At the r2SCAN+U level, sodium chromium zirconium fluoride (NaCrZrF7) in Cmcm shows a volume of 14.3 Å³/atom.

Measurements on VMoO5 (P4/n) find a volume of 13.30 Å³/atom (diffraction). According to HSE06+D3, vanadium molybdenum oxide (VMoO5) in P4/n has a volume of 12.8 Å³/atom.

According to DFT (r2SCAN), actinium copper technetium oxide (Ac2CuTcO6) in P21/c has a volume of 13.1 Å³/atom.

At the DFT (r2SCAN) level, lithium vanadium chloride (Li2VCl4) in Imma shows a volume of 19.9 Å³/atom.

When CsReBr4 (Pbca) is measured, the volume is 34.55 Å³/atom (diffraction). At the r2SCAN+rVV10 level, CsReBr4 in C2/c shows a volume of 32.4 Å³/atom.

According to DFT (r2SCAN), calcium oxide (CaO2) in Pnnm has a volume of 12.4 Å³/atom.

At the DFT (r2SCAN) level, thallium strontium nickel oxide (TlSr2NiO5) in P4/mmm shows a volume of 13.4 Å³/atom.

Measurements on MgPdF6 (R-3) find a volume of 12.06 Å³/atom (diffraction). At the DFT (r2SCAN) level, magnesium palladium fluoride (MgPdF6) in R-3 shows a volume of 12.0 Å³/atom.

According to DFT (r2SCAN), palladium beryllium phosphide (PdBeP) in P-62m has a volume of 13.0 Å³/atom.

At the DFT (r2SCAN) level, Ba3In2P4 in Pnnm shows a volume of 30.8 Å³/atom.

According to r2SCAN+rVV10, potassium radium tin arsenide (K4Ra2SnAs4) in Pna21 has a volume of 35.7 Å³/atom.

Experiment gives Li2CuP (P-3m1) a volume of 13.68 Å³/atom (diffraction). At the DFT (r2SCAN) level, lithium copper phosphide (Li2CuP) in F-43m shows a volume of 11.8 Å³/atom.

According to DFT (PBE), PbAuF8 in C2/m has a volume of 17.3 Å³/atom.

At the DFT (r2SCAN) level, MgAl2Se4 spinel shows a volume of 22.2 Å³/atom.

According to DFT (r2SCAN), intermetallic LaLu2Bi3 in P63/mcm has a volume of 33.0 Å³/atom.

According to DFT (r2SCAN), Ga2(BO3)F3 in P31c has a volume of 9.5 Å³/atom.

At the r2SCAN+rVV10 level, Fr2CsTe2 in Pnma shows a volume of 49.9 Å³/atom.

According to r2SCAN+U, LiV4O8 in P1 has a volume of 9.4 Å³/atom.

According to DFT (r2SCAN), LiAl3Sb2Te2 in F-43m has a volume of 29.5 Å³/atom.

Measurements on LiBiO2 (Ibam) find a volume of 14.51 Å³/atom (diffraction). According to DFT (r2SCAN), lithium bismuth oxide (LiBiO2) in Ibam has a volume of 14.7 Å³/atom.

According to r2SCAN+rVV10, Ag2BiSbSe4 in Imma has a volume of 23.9 Å³/atom.

At the DFT (r2SCAN) level, RbTlCl4 in I41/a shows a volume of 33.3 Å³/atom.

According to DFT (r2SCAN), barium calcium mercury phosphide (BaCaHg4P4) in I-4m2 has a volume of 28.2 Å³/atom.

At the DFT (r2SCAN) level, LaIrSbO in P4/nmm shows a volume of 20.1 Å³/atom.